DFT results

* ZrAuIn in No. 187: GGA-PBEsol average volume per atom 20 A^3/atom
* HgSiAsH in P3m1: r²SCAN+rVV10 average volume per atom 22 A^3/atom
* TaPt in No. 129, +1.5% (100) biaxial strain: EAM (force field) average volume per atom 17 A^3/atom
* lanthanum indium oxide (LaInO₃) in No. 194, at 4 GPa: r²SCAN average volume per atom 15 A^3/atom; vs experiment: LaInO3 (Pnma) at ambient pressure: volume 13.97 Å³/atom (295 K, diffraction)